Crystal; Symmetry; Case; Theory; Remark; Result; measured
GdRhP; I41md; -; HSE12s; -; calculated electronic band gap 0.0 eV; -
SnGe3Se3Te; Amm2; under biaxial strain of +2% in the (100) plane, other dimensions fixed; DFT (PBEsol); -; "median energy of optical transitions 1.632 eV; E_strained − E_unstrained 6.377 meV atom⁻¹; average in-plane stress (σ_xx + σ_yy)/2 (tensile > 0) 2.125 GPa"; -
Fe5PtPdNi; Immm; -; DFT (r2SCAN); -; magnetization M 2.0 μB/atom; -
Hg4P6N12S; I-43m; -; hybrid DFT (HSE06); -; calculated electronic band gap 3.4 eV; -
Hf5IrGa2; I4/mmm; -; r²SCAN+SOC; -; density of electronic states g(E) within roughly 0.2 eV on either side of the Fermi level 0.672 states/eV per atom; -
CuAl4Sb4Te; Cm; -; DFT (r2SCAN); doubtful: it includes the strain energy of another functional's geometry; enthalpy of formation -0.2 eV atom⁻¹; -
SrAlB2O6; R-3; -; RPA@r²SCAN; doubtful: it includes the strain energy of another functional's geometry; enthalpy of formation -2.8 eV atom⁻¹; -
La2LuSn2; Immm; -; DFT (r2SCAN); -; θ_D from the mean sound velocity 234.3 K; -
KNaTa2O6; Amm2; -; MACE-MPA-0 (machine-learned potential); without LO-TO splitting; highest optical phonon frequency at Γ 857 cm⁻¹; -
ScTiPd; P-62m; on the lattice of ScTiNi; DFT (r2SCAN); -; density of electronic states g(E) within roughly 0.2 eV on either side of the Fermi level 0.688 states/eV per atom; -
Mn3Si; Pm-3n; at 2 GPa; hybrid DFT (HSE06); doubtful; volume 15 A^3/atom; Mn3Si (Fm-3m) at ambient pressure: volume 11.67 Å³/atom (diffraction)
γ-nickel; -; -0.75% uniaxial strain parallel to [111]; DFT (r2SCAN); -; magnetization M 0.7 μB/atom; unstrained Ni (fcc, Fm-3m): saturation moment per atom 0.61 μB (298 K)